Calculated properties

Cu$_2$Cr$_4$CN [Pmm2, no. 25], -0.75% uniaxial strain along [001] by PET-OMat-S (machine-learned potential) => strain energy per atom 0.426 meV atom⁻¹, uniaxial normal stress (compression negative) -1.653 GPa
L12 Pt3Sn [Pm-3m], -2% uniaxial strain along [111] by HSE06 => theoretical band gap 0.00 eV
GaPdHf [P$\bar{6}$2m, no. 189] by HSE06 (remark: doubtful) => DOS within ~0.2 eV of E$_F$ 0.218 states/eV per atom
Sn$_2$CdNa$_6$ [C2/m, no. 12], -1% biaxial strain in the (100) plane by AM05 => volume per atom 28.5 Å3/atom
D03 Fe$_3$Ge, +2% biaxial strain in the (110) plane by LDA => theoretical band gap 0.00 eV
Ni$_5$Pt$_2$Fe$_2$Mn [P4/mmm, no. 123] by BEEF-vdW => magnetic moment per atom 1.26 μB/atom
copper aluminum ditelluride [I$\bar{4}$2d, no. 122], -1.5% uniaxial strain along [001] by r²SCAN => harmonic mean of the directional hole effective masses 0.313 m0, strain energy per atom 0.906 meV atom⁻¹, uniaxial normal stress (compression negative) -0.695 GPa
ordered Hf$_{0.5}$Ti$_{0.5}$Ni$_2$Si$_2$ [Cmmm, no. 65] by PBEsol => ΔE$_f$ -0.76 eV atom⁻¹
IrPbBaGe$_2$ [I4mm, no. 107] by optB88-vdW => ΔE$_f$ -0.45 eV atom⁻¹
RuNb$_5$ [P4/mmm, no. 123], -2% biaxial strain in the (001) plane by r²SCAN => a 3.174 Å, lattice constant c 9.998 Å, density 9.323 g cm⁻³, average nearest-neighbor distance 2.782 Å, minimum distance from Ru to its nearest neighbors 2.754 Å, maximum first-shell bond length around ruthenium 2.754 Å
MnCu$_4$Si$_2$S$_7$ [C2, no. 5] by PBEsol => ΔE$_f$ -0.52 eV atom⁻¹
PdNiRh$_4$Mn$_2$ [Cmmm, no. 65], on the lattice of Ti2Rh4NiPd by r²SCAN => magnetic moment per atom 1.00 μB/atom
PdZr$_3$ [Pm$\bar{3}$n, no. 223] by HISS => theoretical band gap 0.00 eV
AuPd$_2$V [Cmcm, no. 63] by PBEsol (remark: not the ground state) => volume per atom 14.8 Å3/atom
Bi2S3 [P31c], -0.8% biaxial strain in the (0001) plane by PBEsol => theoretical band gap 0.38 eV [experiment: unstrained Bi2S3 (orthorhombic, Pnma): band gap 1.3 eV]
CaGe$_4$O$_9$ [C2, no. 5] by rigid-ion Morse (force field) => B$_0$ 110 GPa